DFT results

compound, symmetry, system, theory, cell volume per atom [Å3/atom], measured
Ga2AlN2As, P3m1, -, DFT (LDA), 14.0, -
InS, Pnnm, -0.5% biaxial strain in the (100) plane, optB88-vdW, 24.6, unstrained InS (Pnnm): volume 23.29 Å³/atom (diffraction)
HfPd6In, P4/mmm, -, DFT (r2SCAN), 15.9, -
BaMg2P2O8, P-3, -, WC, 15.2, -
MgCd3S4, P3m1, +3% uniaxial strain along [0001], PBEsol+D3(BJ), 24.0, -
GeBiTe2Se, C2, +1% biaxial strain in the (001) plane, rVV10, 33.4, -
MoIr2Cu, P4/mmm, -, HSEsol, 13.5, -
TiIr5P, P4/mmm, -, PET-OMat-S (machine-learned potential), 14.6, -
L12 PtNi3, Pm-3m, -, hybrid DFT (HSE06), 12.7, -
L12 TaRh3, Pm-3m, -1.2% uniaxial strain along [110], DFT (LDA), 13.9, unstrained TaRh3 (Pm-3m): volume 14.38 Å³/atom (diffraction)
RbSrCaO6I, R3, -, hybrid DFT (HSE06), 16.2, -
TaWMoRh, P4mm, -, HSEsol, 15.4, -